Calculated properties

At the DFT-PBEsol level, Fe at the Ir position in gamma-brass Ir2Zn11 (1/4 substitution) shows an electronic density of states near the Fermi level (within about 0.4 eV) of 0.340 states/eV per atom, a spin polarisation in the vicinity of the Fermi level of -23.49 %, a total spin magnetic moment of the cell of 2.123 μB and a highest spin magnetic moment among all atomic sites of 1.882 μB.
At the DFT-PBEsol level, MnRhAs (P-62m, No. 189) shows an electronic density of states near the Fermi level (within about 0.4 eV) of 0.522 states/eV per atom, a spin polarisation in the vicinity of the Fermi level of -53.29 % and a highest spin magnetic moment among all atomic sites of 3.247 μB. In the lab, it shows an ordered moment of 3.55 μB (hexagonal Fe2P-type, for Mn, 6 K, neutron diffraction).
According to DFT-r2SCAN, Bi at the Nb position in NbWSe4 (P-3m1, No. 164) (25% Bi substitution) has an electronic density of states near the Fermi level (within about 0.4 eV) of 0.376 states/eV per atom.
According to DFT-PBE, a substitutional Hf impurity in alpha-Ti (P6_3/mmc, No. 194) (1/36 substitution) has an electronic density of states near the Fermi level (within about 0.4 eV) of 1.262 states/eV per atom.
At the DFT-PBEsol level, Sc at the Hf position in ordered Hf0.5Ti0.5Si (P2_1/m, No. 11) (-0.8% biaxial strain in the (001) plane (indexed on the ordered cell), 25% Sc doping) shows an electronic density of states near the Fermi level (within about 0.4 eV) of 0.399 states/eV per atom.
According to DFT-PBE, a neutral Ta vacancy in ordered TaSi0.5Ge0.5 (Imm2, No. 44) (32-site supercell) has an electronic density of states near the Fermi level (within about 0.4 eV) of 0.493 states/eV per atom.
At the DFT-PBE level, Mn substituting for Co (6-fold site) in Co3S4 (Fd-3m) (8.33% Mn) (remark: doubtful) shows an electronic density of states near the Fermi level (within about 0.4 eV) of 0.660 states/eV per atom, a spin polarisation in the vicinity of the Fermi level of 4.73 %, a total spin magnetic moment of the cell of 1.091 μB and a highest spin magnetic moment among all atomic sites of 2.631 μB.
According to DFT-PBE, LaCo2Ni2Zn (Ama2, No. 40) has an electronic density of states near the Fermi level (within about 0.4 eV) of 1.034 states/eV per atom, a spin polarisation in the vicinity of the Fermi level of -48.64 % and a highest spin magnetic moment among all atomic sites of 1.158 μB.